Simulation summary

Formula; Space group; Theory; Remark; Result; observed
HgCl; I4/mmm; BEEF-vdW, with its ensemble's spread; -; E_f -0.6 eV/atom; formation enthalpy -265.22 kJ/mol for Hg2Cl2 (298 K)
rock-salt niobium(IV) carbide; -; revPBE; -; E_f -0.5 eV/atom; formation enthalpy -140.6 kJ/mol (face-centred cubic)
hawleyite (cadmium(II) sulfide); -; optB86b-vdW; -; "longitudinal elastic wave velocity 4.10 km s⁻¹; shear wave velocity 1.81 km s⁻¹; characteristic Debye temperature Θ 205 K"; "CdS (P63mc): longitudinal speed of sound 4.5 km/s (single crystal, 300 K, piezoelectrically active mode), Debye temperature 215 K (from elastic constants, low-temperature limit, T = 0); CdS (hexagonal, point group 6mm, P63mc): transverse speed of sound 1800 m/s (single crystal, shear mode)"
cesium silver antimony chloride double perovskite; Fm-3m; HSE06+D3; -; computed minimum direct band gap 3.26 eV; -
inverse spinel CuFe2O4; Imma; r2SCANh; -; "Cu spin moment 0.69 Bohr magnetons; Fe spin moment 3.93 Bohr magnetons"; -
Pb2MnO4; P-421c; r2SCAN+D3; -; average volume per atom 15 Å³/atom; volume 14.98 Å³/atom (diffraction)
Ta2Tl4S11; P-1; RPBE; it relaxed far from the starting structure; E_f -0.6 eV/atom; -
elpasolite cesium sodium iron chloride; -; B3LYP; -; computed band gap 3.1 eV; optical gap 2.48 eV (at 90 K, by optical absorption, on a single crystal)
ZrGeTe4; Cmc21; DFT-LDA; -; "a-axis lattice constant 3.930 angstrom; unit-cell edge length b 15.649 angstrom; c-axis lattice parameter 10.815 angstrom"; a = 3.979, b = 15.93, c = 10.996 Å (150 K, diffraction, on the paper's own axes)
Cs2Cd3Te4; Ibam; revTPSS; -; computed band gap 1.9 eV; band gap 2.45 eV (single crystal, direct, undoped)
eitelite Na2MgC2O6; -; PBE0; -; bulk modulus K 70 GPa; bulk modulus 71.1 GPa (single crystal, synchrotron single-crystal XRD in a diamond-anvil cell to 13.7 GPa)
CsCl-type thallous iodide; Pm-3m; B3LYP; -; a-axis lattice constant 4.399 angstrom; a = 4.18 Å (CsCl type)
blue gold (In2Au); -; BEEF-vdW; -; "longitudinal elastic wave velocity 2.60 km s⁻¹; shear wave velocity 1.27 km s⁻¹; characteristic Debye temperature Θ 142 K"; Debye temperature 187 K (CaF2 type, calorimetric, from 1.4-4.2 K heat capacity, low-temperature calorimetry)
Mn2SrAs2; P-3m1; LAK; -; "a-axis lattice constant 4.366 angstrom; c-axis lattice parameter 7.374 angstrom"; a = 4.29, c = 7.24 Å (trigonal, corrugated honeycomb Mn layers, single crystal, 5 K, single-crystal neutron diffraction)
strontium; Fm-3m; HSE06+D3; -; average volume per atom 53 Å³/atom; volume 56.32 Å³/atom (diffraction)
rhombohedral bismuth triselenide; R-3m; RPBE; it relaxed far from the starting structure; E_f -0.4 eV/atom; formation enthalpy -140.2 kJ/mol